intermetallic Mg$_{5}$GaSn in P4/mmm, no. 123, substitutional indium on the gallium site (InGa), 1 of 8 replaced by r2SCAN → length of lattice vector a 4.661 Å, lattice parameter c 7.168 Å, mean distance between the dopant and its 8 nearest neighbours 2.864 Å, per-atom volume change ΔV/V$_{0}$ 0.993 %
Zr8In2C3N3 in P-3m1 by r2SCAN → length of lattice vector a 3.322 Å, lattice parameter c 25.51 Å
wurtzite ZnS in P63mc, Cr substituting for Zn, 12.5% Cr by r2SCAN → length of lattice vector a 3.801 Å, lattice parameter c 6.303 Å, mean distance between the dopant and its 4 nearest neighbours 2.385 Å, per-atom volume change ΔV/V$_{0}$ 1.110 %
wolframite-type ScNbO4 in P2/c, Ta substituting for Nb, 1 in 4 by r2SCAN → length of lattice vector a 4.817 Å, b lattice parameter 5.689 Å, lattice parameter c 5.098 Å, mean distance between the dopant and its 6 nearest neighbours 2.002 Å, per-atom volume change ΔV/V$_{0}$ 0.023 %
intermetallic Au$_{12}$CuIn$_{3}$ in P4/mmm, no. 123, substitutional tin on the indium site (SnIn) (site 1 of 2), 1 of 6 replaced by r2SCAN → length of lattice vector a 4.171 Å, lattice parameter c 16.46 Å, mean distance between the dopant and its 12 nearest neighbours 2.981 Å, per-atom volume change ΔV/V$_{0}$ 0.424 %
zirconium germanide ZrGe in Cmcm, no. 63 by r2SCAN → length of lattice vector a 3.829 Å, b lattice parameter 10.14 Å, lattice parameter c 3.868 Å
Al$_{6}$P$_{5}$As in C222, no. 21, substitutional tellurium on the arsenic site (TeAs), 1 of 6 replaced by r2SCAN → length of lattice vector a 5.525 Å, b lattice parameter 16.57 Å, lattice parameter c 5.510 Å, mean distance between the dopant and its 4 nearest neighbours 2.657 Å, per-atom volume change ΔV/V$_{0}$ 0.464 %
tin sulfide SnS$_{2}$, substitutional oxygen on the sulfur site (OS) in a sheet, 1 of 24 replaced by r2SCAN → length of lattice vector a 3.646 Å, thickness t measured between outermost atomic centres 3.056 Å, mean distance between the dopant and its 3 nearest neighbours 2.158 Å, per-atom area change ΔA/A$_{0}$ -1.238 %
ordered Ge$_{0.4}$Si$_{0.6}$C, substitutional lead on the silicon site (PbSi) (site 2 of 3) in a sheet, 1 of 12 replaced by r2SCAN → length of lattice vector a 2.925 Å, b lattice parameter 2.991 Å, thickness t measured between outermost atomic centres 10.85 Å, mean distance between the dopant and its 4 nearest neighbours 2.154 Å, per-atom area change ΔA/A$_{0}$ 1.644 %
Y$_{4}$Sb$_{3}$Bi in Pm$\bar{3}$m, no. 221 by r2SCAN → length of lattice vector a 6.239 Å, theoretical density 6.360 g cm⁻³, mean NN distance 3.119 Å, average distance d$_{avg}$ from Sb to the 6 nearest atoms 3.119 Å
hexagonal GaTe, substitutional sodium on the tellurium site (NaTe), 1 of 16 replaced by r²SCAN+D3(BJ) → length of lattice vector a 4.039 Å, lattice parameter c 16.98 Å, mean distance between the dopant and its 3 nearest neighbours 3.169 Å, per-atom volume change ΔV/V$_{0}$ -1.540 %
Mg3ZnO4 in P4/nmm, F substituting for O (site 1 of 4), 6.25% F by r2SCAN → length of lattice vector a 3.002 Å, lattice parameter c 17.17 Å, mean distance between the dopant and its 6 nearest neighbours 2.208 Å, per-atom volume change ΔV/V$_{0}$ 2.767 %
NbVO5 in P21/m by HSE06 → length of lattice vector a 4.078 Å, b lattice parameter 3.690 Å, lattice parameter c 12.20 Å, theoretical density 4.050 g cm⁻³, mean NN distance 1.747 Å, β (conventional cell) 90.54 deg
chalcopyrite CuGaSe$_{2}$ in I$\bar{4}$2d, no. 122, substitutional thallium on the gallium site (TlGa), with 6.25% thallium by r2SCAN → length of lattice vector a 5.624 Å, lattice parameter c 11.15 Å, mean distance between the dopant and its 4 nearest neighbours 2.663 Å, per-atom volume change ΔV/V$_{0}$ 1.055 %
intermetallic NbRh in P4/mmm, no. 123, substitutional hafnium on the niobium site (HfNb), 1 of 16 replaced by r2SCAN → length of lattice vector a 2.869 Å, lattice parameter c 3.823 Å, mean distance between the dopant and its 12 nearest neighbours 2.851 Å, per-atom volume change ΔV/V$_{0}$ 0.646 %
InAlP2 in Pm, Se substituting for P (site 1 of 6), 1 in 12 by r2SCAN → length of lattice vector a 7.077 Å, b lattice parameter 4.021 Å, lattice parameter c 9.809 Å, mean distance between the dopant and its 4 nearest neighbours 2.660 Å, per-atom volume change ΔV/V$_{0}$ 1.337 %
ordered In$_{0.125}$Al$_{0.875}$N in Pm, no. 6, substitutional phosphorus on the nitrogen site (PN) (site 2 of 8), 1 of 16 replaced by r2SCAN → length of lattice vector a 5.537 Å, b lattice parameter 3.199 Å, lattice parameter c 10.38 Å, mean distance between the dopant and its 4 nearest neighbours 2.224 Å, per-atom volume change ΔV/V$_{0}$ 4.501 %
CaF2-type PtAl$_{2}$, substitutional tungsten on the platinum site (WPt), 1 of 8 replaced by r2SCAN → length of lattice vector a 5.930 Å, mean distance between the dopant and its 8 nearest neighbours 2.596 Å, per-atom volume change ΔV/V$_{0}$ 1.337 %
K2NaSbCl6 in R3 by HSE06 → length of lattice vector a 7.504 Å, lattice parameter c 18.58 Å
zinc-blende GaSb in F-43m, As substituting for Ga, 1 in 16 by r2SCAN → length of lattice vector a 6.159 Å, mean distance between the dopant and its 4 nearest neighbours 2.791 Å, per-atom volume change ΔV/V$_{0}$ 1.351 %
ordered HfGe$_{0.5}$Si$_{0.5}$O$_{4}$ in C2, no. 5, substitutional lanthanum on the hafnium site (LaHf) (site 1 of 2), 1 of 4 replaced by r2SCAN → length of lattice vector a 6.881 Å, b lattice parameter 10.80 Å, lattice parameter c 4.874 Å, mean distance between the dopant and its 8 nearest neighbours 2.423 Å, per-atom volume change ΔV/V$_{0}$ 6.495 %
manganese chromium tin oxide MnCr$_{2}$SnO$_{6}$ in R3, no. 146, substitutional iron on the manganese site (FeMn), 1 of 4 replaced by r2SCAN → length of lattice vector a 5.162 Å, lattice parameter c 13.82 Å, mean distance between the dopant and its 6 nearest neighbours 2.136 Å, per-atom volume change ΔV/V$_{0}$ -0.273 %
intermetallic RuCoNi$_{2}$ in P$\bar{6}$m2, no. 187 by PBEsol → length of lattice vector a 2.547 Å, lattice parameter c 8.074 Å
Zr3Ir2Cu in Cmmm by r2SCAN → length of lattice vector a 4.562 Å, b lattice parameter 13.78 Å, lattice parameter c 3.369 Å, theoretical density 11.32 g cm⁻³, mean NN distance 2.831 Å, average distance d$_{avg}$ from Zr to the 8 nearest atoms 2.842 Å
AgSb$_{2}$F$_{12}$ in P$\bar{1}$, no. 2 by r²SCAN+D3(BJ) → length of lattice vector a 5.078 Å, b lattice parameter 5.429 Å, lattice parameter c 8.605 Å, theoretical density 4.562 g cm⁻³, mean NN distance 1.912 Å, average spacing between adjacent layers 8.327 Å; vs observed: a = 5.224, b = 5.467, c = 8.779 Å (single crystal, single-crystal X-ray diffraction, on the paper's own axes)
TaFePd14 in P4/mmm, Pt substituting for Pd (site 4 of 5), 1 in 28 by r2SCAN → length of lattice vector a 5.561 Å, lattice parameter c 7.717 Å, mean distance between the dopant and its 12 nearest neighbours 2.736 Å, per-atom volume change ΔV/V$_{0}$ 0.079 %
TiSi$_{6}$C$_{7}$ in Imm2, no. 44, substitutional boron on the carbon site (BC) (site 2 of 4), with 7.14% boron by r2SCAN → length of lattice vector a 3.108 Å, b lattice parameter 22.07 Å, lattice parameter c 4.449 Å, mean distance between the dopant and its 4 nearest neighbours 1.972 Å, per-atom volume change ΔV/V$_{0}$ 1.697 %
chromium fluoride CrF$_{5}$ in C2/c, no. 15, substitutional chlorine on the fluorine site (ClF) (site 2 of 3), 1 of 30 replaced by r²SCAN+rVV10 → length of lattice vector a 9.326 Å, b lattice parameter 4.936 Å, lattice parameter c 7.012 Å, avg. dopant–NN distance 2.169 Å, per-atom volume change ΔV/V$_{0}$ 5.227 %
intermetallic Zr$_{3}$Au$_{2}$Al in Fd$\bar{3}$m, no. 227, substitutional lithium on the gold site (LiAu), 1 of 8 replaced by r2SCAN → length of lattice vector a 12.33 Å, mean distance between the dopant and its 12 nearest neighbours 2.872 Å, per-atom volume change ΔV/V$_{0}$ -0.632 %
barium magnesium oxide BaMg$_{2}$O$_{3}$ in Immm, no. 71, substitutional bromine on the oxygen site (BrO) (6-fold site), with 6.67% bromine by r2SCAN → length of lattice vector a 3.646 Å, b lattice parameter 4.218 Å, lattice parameter c 11.00 Å, mean distance between the dopant and its 2 nearest neighbours 2.498 Å, per-atom volume change ΔV/V$_{0}$ 6.602 %
NiAu4Zn3 in P4/mmm by r2SCAN → length of lattice vector a 3.148 Å, lattice parameter c 12.22 Å
CdIn$_{2}$SeTe$_{3}$ in P1, no. 1, substitutional zirconium on the indium site (ZrIn) (site 1 of 2), 1 of 10 replaced by r2SCAN → length of lattice vector a 6.250 Å, b lattice parameter 6.275 Å, lattice parameter c 7.606 Å, mean distance between the dopant and its 4 nearest neighbours 2.750 Å, per-atom volume change ΔV/V$_{0}$ 0.577 %